Simulation summary

With EAM (force field), we obtain for Ni (nickel) [Fm-3m, No. 225] an isotropic shear modulus μ (Hill approximation) of 85.49 GPa, an isotropic Young's modulus in the Voigt–Reuss–Hill (VRH) scheme of 221.3 GPa, a single-crystal elastic constant C11 of 244.4 GPa, a single-crystal elastic constant C12 of 147.2 GPa, a single-crystal elastic constant C44 of 124.7 GPa and a VRH Poisson's ratio of 0.295. In the lab, it shows a shear modulus of 80 GPa, a Young's modulus of 210 GPa (approximate), a C11 of 250 GPa (single crystal, 298 K, demagnetised), a C12 of 147.3 GPa (cubic, single crystal, 298 K), a C44 of 124.2 GPa (single crystal, 300 K) and a Poisson's ratio of 0.3 (fcc). With MS-PBEl, we obtain for InB6N4P3 [Imm2, No. 44] (remark: doubtful: it includes the strain energy of another functional's geometry) an E_form of -0.16 eV atom⁻¹. With rigid-ion Morse (force field), we obtain for MgZn5O6 [C222, No. 21] (-0.8% (010) biaxial strain) a cell volume per atom of 11.7 Å^3/atom. Calculations on C20H10N2 [P-1, No. 2] (P = 6 GPa) with non-SCC DFTB+LJ (tight binding) yield a computed band gap of 1.40 eV. Calculations on Ba3HfMn2O9 [P3m1, No. 156] with SCAN0 yield a computed minimum vertical band gap of 3.872 eV and a largest on-site spin moment of 2.889 Bohr magnetons. Calculations on Ti2NbCo6Ni3 [R3m, No. 160] with DFT (PBEsol) yield a frequency of the lowest Γ-point optical mode (negative values denote imaginary frequencies) of 141.6 cm^-1. With DFT (PBEsol), we obtain for SrCaNb2O6 [Pmn2_1, No. 31] an average DOS within approximately ±0.4 eV of the Fermi level of 0.297 states/eV per atom. Calculations on KO (potassium peroxide) [P6_3/mmc, No. 194] with DFT (PBEsol) yield a low-frequency dielectric constant of 9.3. With DFT (r2SCAN), we obtain for CuInGe2O6 [R3, No. 146] a cell volume per atom of 10.8 Å^3/atom. With DFT (PBEsol), we obtain for D019 MoCo3 [P6_3/mmc, No. 194] (-3% [1-100] uniaxial strain) an a-axis length of 4.941 Å, a lattice constant c of 4.054 Å, a density of 10.36 g/cm³, a nearest-neighbor distance averaged over all atoms of 2.420 Å, a distance from molybdenum to the closest atom in its first coordination shell of 2.470 Å and a longest Mo bond length in the first coordination shell of 2.548 Å. As measured, unstrained MoCo3 (D0_19, P63/mmc) has a = 5.12, c = 4.11 Å. Calculations on Ag5FI4 [I4/mmm, No. 139] with DFT (PBEsol) yield a cell volume per atom of 26.0 Å^3/atom. With rVV10, we obtain for AgPbOBr [P4/nmm] an E_form of -0.81 eV atom⁻¹. Calculations on Ga2Al4AsBi5 [P3m1, No. 156] (-2% (11-20) biaxial strain) with DFT (PBEsol) yield a cell volume per atom of 29.5 Å^3/atom. Calculations on NpCl4 (neptunium tetrachloride) [I4_1/amd, No. 141] with DFT (PBEsol) yield an E_form of -1.59 eV atom⁻¹. Measurements on it find a formation enthalpy of -992 kJ/mol (tetragonal, 298 K). Calculations on Hf4ZrTi3O4 [Cm, No. 8] (-1.6% (010) biaxial strain) with PBEsol+DMFT yield a largest local d moment surviving at long times in the paramagnet of 0.091 Bohr magnetons, a highest instantaneous on-site magnetic moment of the d electrons of 1.548 Bohr magnetons and a quasiparticle mass renormalisation of 1.109. With hybrid DFT (HSE06), we obtain for CoPd3 [R-3m, No. 166] an average DOS within approximately ±0.2 eV of the Fermi level of 0.387 states/eV per atom, a spin polarisation near the Fermi level of -40.02 % and a largest on-site spin moment of 2.353 Bohr magnetons. In experiments on CoPd3 (phase not stated), the ordered moment is 2 μB (for Co, neutron diffraction).